DFT results

With r2SCAN meta-GGA, we obtain for Al₅As₃Sb₂ (Imm2, No. 44) (remark: without LO-TO splitting) a highest-frequency Γ mode without LO–TO splitting of 358 cm-1.

Calculations on GaAl₂N₃ (P3̄m1, No. 164) (at 12 GPa) with r2SCAN meta-GGA (remark: without LO-TO splitting) yield a highest-frequency Γ mode without LO–TO splitting of 832 cm-1.

With DFT (PBEsol), we obtain for BiSbGeO₅ (Cm, No. 8) (+1.6% uniaxial strain along [001]) (remark: without LO-TO splitting) a highest-frequency Γ mode without LO–TO splitting of 840 cm-1.

Calculations on Y₂ScGa₆ (P6/mmm, No. 191) with DFT (PBEsol) (remark: without LO-TO splitting) yield a highest-frequency Γ mode without LO–TO splitting of 295 cm-1.

Calculations on WIr2Ni (P4/mmm) with r2SCAN meta-GGA (remark: without LO-TO splitting) yield a highest-frequency Γ mode without LO–TO splitting of 202 cm-1.

Calculations on CdHg₂ZnTeS₃ (Amm2, No. 38) (+4.5% shear strain between [010] and [001]) with PET-MAD-S 1.6 (machine-learned potential) (remark: without LO-TO splitting) yield a highest-frequency Γ mode without LO–TO splitting of 286 cm-1.

With DFT (PBEsol), we obtain for orthorhombic perovskite yttrium indate (+3% biaxial strain in the (001) plane) (remark: without LO-TO splitting) a highest-frequency Γ mode without LO–TO splitting of 588 cm-1. In experiments on unstrained YInO3 (P63cm), the highest zone-centre phonon is 611 cm⁻¹ (powder, 295 K, Raman).

With r2SCAN meta-GGA, we obtain for ScZrTaO₆ (P4₂nm, No. 102) (+2.4% biaxial strain in the (001) plane) (remark: without LO-TO splitting) a highest-frequency Γ mode without LO–TO splitting of 794 cm-1.